## AlKSiO4 (space group No. 82)
DFT (LDA) results
hole eff. mass (directional harmonic avg.): 2.357 m₀

## PdMn2Ti3 (space group No. 123)
SevenNet-0 (machine-learned potential) results
formation energy per atom: -0.47 eV/atom

## Ruddlesden-Popper MnSr2O4, +1.2% biaxial strain in the (100) plane
DFT-HSE06 results
remark: not the ground state
volume: 13.0 Å3/atom
measured: unstrained MnSr2O4 (I4/mmm): volume 12.80 Å³/atom (diffraction)

## GaLaSe2 (space group No. 4), at 1 GPa
HISS+SOC results
theoretical bandgap: 1.26 eV